With hybrid DFT (HSE06), we obtain for Pt$_{4}$ZrS$_{7}$Se$_{3}$ (P3m1) (biaxial ε$_{∥}$ = +0.8%, (0001) plane) a calculated band gap of 0.19 eV.
Calculations on zirconium titanium tin sulfide (ZrTi$_{2}$SnS$_{8}$) (C2/m) (+1.5% shear deformation between [010] and [001]) with PET-MAD-S 1.6 (machine-learned potential) yield a ΔE vs. the undeformed cell of 0.264 meV/atom and a τ of 0.278 GPa.
With HSE06+D3, we obtain for yttrium aluminum chloride (YAlCl$_{6}$) (C2) a lattice constant a of 6.444 Å, a length of lattice vector b of 11.16 Å, a unit cell dimension c of 6.413 Å, a volumetric mass density of 2.514 g/cm^3, a nearest-neighbor distance averaged over all atoms of 2.369 Å and a β (conventional cell) of 109.8 deg.
Calculations on calcium titanium oxide (Ca$_{4}$Ti$_{3}$O$_{10}$) (I4/mmm) (at 5 GPa) with hybrid DFT (HSE06) yield a relative change in volume ΔV/V$_{0}$ of -2.651 %.
With hybrid DFT (HSE06), we obtain for rubidium lithium aluminum hydride (Rb$_{2}$LiAlH$_{6}$) (Fm$\bar{3}$m) an E$_{f}$ of -0.27 eV atom⁻¹.
Calculations on WTa$_{2}$Si$_{3}$C$_{6}$ (P3m1) with LAK yield a volume of 12.2 Å3/atom.
With rVV10, we obtain for C$_{28}$H$_{18}$N$_{2}$O$_{2}$ (P2$_{1}$/c) (at 4.5 GPa) (remark: without LO-TO splitting) a highest Γ-point phonon frequency of 3388 cm-1. Measurements on C28H18N2O2 (P21/c) at ambient pressure find a highest zone-centre phonon of 3376 cm⁻¹ (powder, infrared absorption in KBr).
Calculations on intermetallic NiInSn (F$\bar{4}$3m) with DFT-PBEsol yield an incompressibility of 94 GPa.